Simulation summary

Q: What does DFT-r2SCAN give for a (001) slab of orthorhombic CaCl2 [Pnnm] (8.2 Å slab)?
A: The mean distance to the nearest neighbour is 2.646 Å, the distance between the film's outermost nuclei is 6.540 Å and the shortest distance between two atoms is 2.630 Å.

Task: estimate the DFT-PBE result for a (001) slab of alpha-NaVO3 (11.1 Å slab).
Answer: ionization potential 6.6 eV

Task: estimate the DFT-PBE result for Li2NbBiO6 [R3].
Answer: volume 12 Å³ per atom

Q: What does DFT-PBEsol give for a (010) slab of HfTiN2 [Pmmn] (8.7 Å slab)?
A: The work function is 2.5 eV.

Q: What does DFT-PBEsol give for a (110) slab of L10 NiPd [P4/mmm] (7.5 Å slab)?
A: The mean distance to the nearest neighbour is 2.526 Å, the distance between the film's outermost nuclei is 5.729 Å and the shortest distance between two atoms is 2.485 Å.

Q: What does LAK give for V_N× (next to 1 Ge and 2 Si) in Ge3Si3N8 [R3] (28-atom supercell)?
A: The net spin moment of the cell is 1 μB and the largest spin moment on one atom is 0.231 μB.

Q: What does CHGNet 0.3.0 (machine-learned potential) give for Mg3CdO4 [Pm-3m]?
A: The bulk modulus is 133 GPa.

Q: What does DFT-PBE give for V_In× in InBPAs [P3m1] (36-atom supercell)?
A: The density of states within about 0.4 eV of the Fermi level is 0.145 states/eV per atom.

Task: estimate the DFT (LDA) result for Br_Se (site 1 of 4) in Mo4Se4TeS3 [Cm] (sublattice concentration 1/8).
Answer: calculated widest gap near the Fermi level 0.292 eV and calculated gap between filled and empty levels 0.000 eV

Task: estimate the DFT-PBEsol result for the (100) surface of CuSnO2 [I4mm] (7.7 Å film).
Answer: mean distance to the nearest neighbour 2.001 Å, distance between the film's outermost nuclei 6.130 Å and shortest distance between two atoms 1.928 Å

Task: estimate the DFT-r2SCAN result for V_Sb× (site 5 of 5) in Ga4AlSb5 [Cm] (30 atoms per supercell, pure elements as reference) (remark: doubtful: it includes the strain energy of another functional's geometry).
Answer: defect formation energy 3.9 eV

Q: What does optB88-vdW give for rock-salt ZnO [Fm-3m]?
A: The volume is 10 Å³ per atom.
In the lab, ZnO (P63mc) shows a volume of 11.90 Å³/atom (293 K, diffraction).